DFT results

At the PBE+D3(BJ) level, SbVO₄ in P6̄m2 shows a total magnetic moment per atom of 0.08 μB per atom. According to PET-OMat-S (machine-learned potential), Mo₃C₂P in R32 has a C44 of 163.1 GPa. According to HSE06@PBE, rutile-type ZrO₂ has a calculated Eg^dir of 5.529 eV. Experiment gives ZrO2 (monoclinic, P21/c) a smallest direct gap of 5.3 eV (electron energy loss spectroscopy). According to PBE+D3(BJ), a nanosheet of InGaSe₂ (remark: without LO-TO splitting) has a highest-frequency Γ mode without LO–TO splitting of 278 cm⁻¹. According to PBE+U, CaLaVO₄ in Aem2 has a formation energy of -3.26 eV/atom. According to GGA-PBEsol, PtAuIn₄ in R3̄m (under biaxial strain of +2.25% in the (0001) plane) has a V/N of 22.8 Å3/atom. According to GGA-PBE, Y₄PO₄Cl in C2/m (remark: doubtful) has a hole effective mass (harmonic mean over directions) of 0.403 m_0. According to GGA-PBEsol, PbAs₂O₆ in P3̄1m has a calculated band-gap energy of 2.19 eV. At the PET-OMAD-S (machine-learned potential) level, ScAlN₂ in P4/mmm (remark: without LO-TO splitting) shows a highest-frequency Γ mode without LO–TO splitting of 624 cm⁻¹. At the r²SCAN level, InGaNAs in R3m shows a D(E) averaged from about 0.2 eV below to about 0.2 eV above EF of 0.080 states/eV per atom. According to r²SCAN, YBaCuMnO₅ in P4mm has a D(E) averaged from about 0.2 eV below to about 0.2 eV above EF of 0.215 states/eV per atom, a spin polarisation of the electronic states near the Fermi level of 69.76 % and a maximum local spin moment of 3.453 μ_B. At the PET-OMat-S (machine-learned potential) level, ScPt2In3 in R3m shows a C44 of 20.54 GPa, a Poisson's ratio νH in the Hill approximation of 0.379, a longitudinal acoustic velocity (polycrystalline average) of 3.543 km/s, a speed of sound (shear waves, polycrystal) of 1.566 km/s and a Debye temperature derived from elastic moduli of 186.4 K. At the GGA-PBEsol level, BaSrTi₂O₆ in I4mm (remark: doubtful: the cell's symmetry or starting geometry may have kept it from a lower structure) shows a conduction-band effective mass of 0.61 m_0. According to r²SCAN, TeSiO₄ in Cmmm has a calculated Eg^dir of 1.060 eV. According to MACE-MPA-0 (machine-learned potential), Na₄OsN₂S in P4/mmm (remark: without LO-TO splitting) has a highest-frequency Γ mode without LO–TO splitting of 450 cm⁻¹. According to HSE06@PBE, a sheet of GeS has a calculated band-gap energy of 1.72 eV. According to Stillinger-Weber (force field), Hg₂SeTe in P3m1 has a C44 of 14.61 GPa, a Poisson's ratio νH in the Hill approximation of 0.345, a longitudinal acoustic velocity (polycrystalline average) of 2.878 km/s, a speed of sound (shear waves, polycrystal) of 1.401 km/s and a Debye temperature derived from elastic moduli of 149.5 K. At the Stillinger-Weber (force field) level, Hg4S2SeTe in P3m1 shows a V/N of 27.7 Å3/atom. At the LAK level, Sc4Fe2InAl in Pmmm (remark: doubtful: it includes the strain energy of another functional's geometry) shows a formation energy of -0.10 eV/atom. According to PET-OMat-S (machine-learned potential), ZrSiC₂ in P3m1 has a lowest Γ-point phonon frequency excluding acoustic modes (imaginary reported as negative) of 45.62 cm⁻¹. According to GGA-PBEsol, In₃GaBi₄ in Pmm2 (under biaxial strain of +2.4% in the (100) plane) has a V/N of 28.8 Å3/atom. At the GGA-PBEsol level, ScTaO4 in P21 (remark: doubtful) shows a hole effective mass (harmonic mean over directions) of 3.323 m_0. At the MACE-MPA-0+D3(BJ) (machine-learned potential) level, YSc₂N₃ in P3̄m1 shows a lowest Γ-point phonon frequency excluding acoustic modes (imaginary reported as negative) of 155.2 cm⁻¹. At the GGA-PBEsol level, Li₂SrGa₂ in I4/mmm shows a lowest Γ-point phonon frequency excluding acoustic modes (imaginary reported as negative) of 74.10 cm⁻¹. At the SevenNet-0 (machine-learned potential) level, TaW₃C₂ in P6₃/mmc shows a bulk elastic modulus of 181 GPa. At the SevenNet-l3i5 (machine-learned potential) level, Li2Nb2O3Se3 in R3 shows a V/N of 16.9 Å3/atom. At the r²SCAN level, TiNbCP in R3m (remark: doubtful: it includes the strain energy of another functional's geometry) shows a formation energy of -0.88 eV/atom. According to DFT-LDA, Hf₄TiTa₅Si₆ in P3 (remark: doubtful: it includes the strain energy of another functional's geometry) has a formation energy of -0.67 eV/atom. At the GGA-PBEsol level, Na₂TaNbO₆ in Pmm2 shows a formation energy of -2.63 eV/atom. According to revTPSS, cubic perovskite PbSnO₃ in Pm3̄m has a calculated Eg^dir of 2.547 eV. Experimentally, PbSnO3 (Fd-3m) has a band gap of 2.8 eV (powder, UV-vis diffuse reflectance). At the HSE06@PBE level, ZnSnO₃ in R32 shows a calculated band-gap energy of 3.00 eV. Experiment gives ZnSnO3 (phase not stated) a band gap of 3.5 eV (1e+20 carriers per cm³). According to PW91, PdGe in F-43m has a calculated band-gap energy of 0.00 eV.